We ran PET-OMAD-S (machine-learned potential) on Sc4InAl2GaN8 [P2/m] and found that its shear modulus (Hill average) is 139.5 GPa, its Young's modulus (Hill average) is 339.8 GPa and its highest zone-centre vibration of the computed cell is 707.8 cm⁻¹.

We ran PBEsol on InGaAlSb3 [P3m1] (remark: doubtful) and found that its shear modulus (Hill average) is 23.02 GPa, its Young's modulus (Hill average) is 59.66 GPa, its elastic constant C11 is 80.38 GPa, its elastic constant C12 is 38.24 GPa, its elastic constant C13 is 26.63 GPa and its elastic constant C33 is 94.79 GPa.

When Fe3CoPdNi [Amm2] is calculated with EAM (force field), the shear modulus (Hill average) is 44.86 GPa and the Young's modulus (Hill average) is 122.0 GPa.

When EuLu3Hg2Cd2 [P-4m2] is calculated with MACE-MPA-0 (machine-learned potential), the shear modulus (Hill average) is 26.52 GPa, the Young's modulus (Hill average) is 68.51 GPa, the highest zone-centre vibration of the computed cell is 103.7 cm⁻¹, the energy of mixing from Eu2HgCd and Lu2HgCd in the Fm-3m structure is 19.75 meV/atom, the Poisson's ratio (Hill average) is 0.292 and the longitudinal speed of sound in a polycrystal is 2.925 km/s.

We ran PET-OMAD-S (machine-learned potential) on TiSi3C4 [P3m1] and found that its shear modulus (Hill average) is 105.6 GPa, its Young's modulus (Hill average) is 268.2 GPa, its elastic constant C11 is 392.0 GPa, its elastic constant C12 is 108.4 GPa, its elastic constant C13 is 81.19 GPa and its elastic constant C33 is 426.9 GPa.

We ran SevenNet-l3i5 (machine-learned potential) on ThMn2Ge2 [I4/mmm] and found that its shear modulus (Hill average) is 41.52 GPa, its Young's modulus (Hill average) is 109.5 GPa, its elastic constant C11 is 170.3 GPa, its elastic constant C12 is 96.18 GPa, its elastic constant C13 is 74.85 GPa and its elastic constant C33 is 109.6 GPa.

When WSn3S8 [R-3m] is calculated with MACE-MPA-0 (machine-learned potential), the shear modulus (Hill average) is 22.35 GPa, the Young's modulus (Hill average) is 55.52 GPa, the elastic constant C11 is 68.17 GPa, the elastic constant C12 is 20.68 GPa, the elastic constant C13 is 14.24 GPa and the elastic constant C33 is 88.76 GPa.

When zinc-blende tin monocarbide [F-43m] is calculated with MACE-MPA-0 (machine-learned potential), the shear modulus (Hill average) is 48.25 GPa, the Young's modulus (Hill average) is 129.2 GPa, the elastic constant C11 is 166.6 GPa, the elastic constant C12 is 117.3 GPa, the elastic constant C44 is 75.48 GPa and the highest zone-centre vibration of the computed cell is 507.9 cm⁻¹.

When CoNiPd2 [Pmm2] is calculated with EAM (force field), the shear modulus (Hill average) is 49.53 GPa, the Young's modulus (Hill average) is 135.5 GPa, the highest zone-centre vibration of the computed cell is 260.1 cm⁻¹, the Poisson's ratio (Hill average) is 0.368, the longitudinal speed of sound in a polycrystal is 4.767 km/s and the transverse speed of sound in a polycrystal is 2.178 km/s.

When ZrTiPt2Si2 [Pmn2_1] is calculated with PET-MAD-S 1.6+D3(BJ) (machine-learned potential), the shear modulus (Hill average) is 89.18 GPa, the Young's modulus (Hill average) is 229.5 GPa, the Poisson's ratio (Hill average) is 0.287, the longitudinal speed of sound in a polycrystal is 5.319 km/s, the transverse speed of sound in a polycrystal is 2.908 km/s and the elastic Debye temperature is 388.3 K.

We ran PBE on Na2BaMgPNO8 [P3] and found that its shear modulus (Hill average) is 38.58 GPa, its Young's modulus (Hill average) is 98.14 GPa, its highest zone-centre vibration of the computed cell is 1074 cm⁻¹, its energy of mixing from Na2BaMgP2O8 and Na2BaMgN2O8 in the P-3 structure is 3.328 meV/atom, its Poisson's ratio (Hill average) is 0.272 and its longitudinal speed of sound in a polycrystal is 5.779 km/s.

When Sc4AlN5 [C2/m] is calculated with PET-OMAD-S (machine-learned potential), the shear modulus (Hill average) is 156.3 GPa, the Young's modulus (Hill average) is 375.3 GPa, the Poisson's ratio (Hill average) is 0.200, the longitudinal speed of sound in a polycrystal is 9.810 km/s, the transverse speed of sound in a polycrystal is 6.005 km/s and the elastic Debye temperature is 898.4 K.

We ran PET-OMat-S (machine-learned potential) on CdMgSSe [Pmm2] and found that its shear modulus (Hill average) is 16.68 GPa, its Young's modulus (Hill average) is 44.94 GPa, its Poisson's ratio (Hill average) is 0.347, its longitudinal speed of sound in a polycrystal is 4.273 km/s, its transverse speed of sound in a polycrystal is 2.070 km/s and its elastic Debye temperature is 232.6 K.

When In4AlAs5 [I-4m2] is calculated with PBEsol, the shear modulus (Hill average) is 28.17 GPa, the Young's modulus (Hill average) is 72.77 GPa, the elastic constant C11 is 102.0 GPa, the elastic constant C12 is 27.73 GPa, the elastic constant C13 is 45.75 GPa and the elastic constant C33 is 81.50 GPa.

When Co2RuNi2Si10 [Imm2] is calculated with GFN1-xTB (tight binding), the shear modulus (Hill average) is 22.06 GPa, the Young's modulus (Hill average) is 62.52 GPa, the highest zone-centre vibration of the computed cell is 385.8 cm⁻¹, the Poisson's ratio (Hill average) is 0.417, the longitudinal speed of sound in a polycrystal is 5.759 km/s and the transverse speed of sound in a polycrystal is 2.172 km/s.

When KPbP [Imma] is calculated with PET-OMat-S (machine-learned potential), the shear modulus (Hill average) is 13.63 GPa, the Young's modulus (Hill average) is 35.54 GPa, the highest zone-centre vibration of the computed cell is 122.4 cm⁻¹, the Poisson's ratio (Hill average) is 0.303, the longitudinal speed of sound in a polycrystal is 3.018 km/s and the transverse speed of sound in a polycrystal is 1.603 km/s.

We ran r²SCAN on Ge3Si7 [Imm2] and found that its shear modulus (Hill average) is 65.39 GPa and its Young's modulus (Hill average) is 157.8 GPa.

When Ca3CTe [Pm-3m] is calculated with revPBE+D3(BJ) (remark: doubtful), the shear modulus (Hill average) is 45.75 GPa, the Young's modulus (Hill average) is 105.9 GPa, the elastic constant C11 is 123.3 GPa, the elastic constant C12 is 15.74 GPa, the elastic constant C44 is 41.06 GPa and the Poisson's ratio (Hill average) is 0.158.

When Ti4CoAlN2 [P-6m2] is calculated with PET-OMat-S (machine-learned potential), the shear modulus (Hill average) is 86.48 GPa, the Young's modulus (Hill average) is 220.6 GPa, the elastic constant C11 is 295.5 GPa, the elastic constant C12 is 90.27 GPa, the elastic constant C13 is 104.2 GPa and the elastic constant C33 is 286.3 GPa.

When HgTe [F-43m] is calculated with SevenNet-l3i5 (machine-learned potential), the shear modulus (Hill average) is 12.03 GPa, the Young's modulus (Hill average) is 32.21 GPa, the elastic constant C11 is 42.10 GPa, the elastic constant C12 is 29.03 GPa, the elastic constant C44 is 18.08 GPa and the Poisson's ratio (Hill average) is 0.339. In the lab, it shows a shear modulus of 14.7 GPa, a Young's modulus of 39.4 GPa (290 K, Hill average from single-crystal stiffnesses), a C11 of 54.8 GPa (zincblende, 290 K), a C12 of 36.6 GPa (zinc blende, 300 K), a C44 of 21.1 GPa (zinc blende, 300 K) and a Poisson's ratio of 0.344 (isotropic average of measured elastic constants).

We ran PBEsol on Ca6Ag6SbAsP4 [P-6] and found that its shear modulus (Hill average) is 42.73 GPa, its Young's modulus (Hill average) is 107.1 GPa, its highest zone-centre vibration of the computed cell is 265.1 cm⁻¹, its energy of mixing from Ca3Ag3AsP2 and Ca3Ag3SbP2 in the P-62m structure is 3.851 meV/atom, its Poisson's ratio (Hill average) is 0.253 and its longitudinal speed of sound in a polycrystal is 4.839 km/s.

When platinous sulfide [P4_2/mmc] is calculated with PBEsol, the shear modulus (Hill average) is 33.84 GPa, the Young's modulus (Hill average) is 94.38 GPa, the elastic constant C11 is 211.3 GPa, the elastic constant C12 is 66.18 GPa, the elastic constant C13 is 139.7 GPa and the elastic constant C33 is 326.8 GPa.

We ran PET-OMat-S (machine-learned potential) on PdPtSi [Pm] and found that its shear modulus (Hill average) is 48.55 GPa, its Young's modulus (Hill average) is 134.0 GPa, its highest zone-centre vibration of the computed cell is 381.6 cm⁻¹, its Poisson's ratio (Hill average) is 0.380, its longitudinal speed of sound in a polycrystal is 4.495 km/s and its transverse speed of sound in a polycrystal is 1.977 km/s.

We ran PET-OMat-S (machine-learned potential) on RuNiAl6 [P-6m2] and found that its shear modulus (Hill average) is 45.40 GPa, its Young's modulus (Hill average) is 121.5 GPa, its elastic constant C11 is 199.9 GPa, its elastic constant C12 is 142.4 GPa, its elastic constant C13 is 49.13 GPa and its elastic constant C33 is 246.8 GPa.